Calculated properties

At the r²SCAN level, Sc$_{3}$Si$_{2}$ in P4/mbm, tetragonal shows an average volume per atom of 19.4 Å^3/atom.
At the r²SCAN level, Nb2Te4O13 in P-1 shows an average volume per atom of 14.7 Å^3/atom. In experiments on Nb2Te4O13 (P-1), the volume is 14.45 Å³/atom (diffraction).
At the r²SCAN level, Ag$_{3}$Al in P6$_{3}$/mmc, hexagonal shows an average volume per atom of 16.6 Å^3/atom.
At the r²SCAN level, SrO in Pm$\bar{3}$m, cubic shows an average volume per atom of 14.9 Å^3/atom. In experiments on SrO (Fm-3m), the volume is 17.18 Å³/atom (diffraction).
According to r²SCAN, Zr$_{2}$Pd$_{3}$P$_{3}$ in Pnma, orthorhombic has an average volume per atom of 16.3 Å^3/atom.
According to r²SCANh, ZrSn(BO3)2 in R-3 has an average volume per atom of 12.1 Å^3/atom.
At the r²SCAN level, Hf$_{2}$ZnN in P6$_{3}$/mmc, hexagonal (spin-unpolarized) shows an average volume per atom of 15.5 Å^3/atom.
At the r²SCAN level, HfBe2 in P6/mmm shows an average volume per atom of 13.1 Å^3/atom.
According to r²SCAN+rVV10, V in Pm$\bar{3}$n, cubic has an average volume per atom of 13.4 Å^3/atom. In the lab, V (Im-3m) shows a volume of 13.94 Å³/atom (diffraction).
According to r²SCAN+rVV10, SrCa(O$_{2}$)$_{2}$ in P4/mmm, tetragonal has an average volume per atom of 12.8 Å^3/atom.
At the B3LYP level, cubic BaZrO$_{3}$ in Pm$\bar{3}$m, cubic shows an average volume per atom of 15.2 Å^3/atom. Measurements on it find a volume of 14.73 Å³/atom (diffraction).
According to r²SCAN+U, ScCrSbO6 in Cc has an average volume per atom of 11.2 Å^3/atom.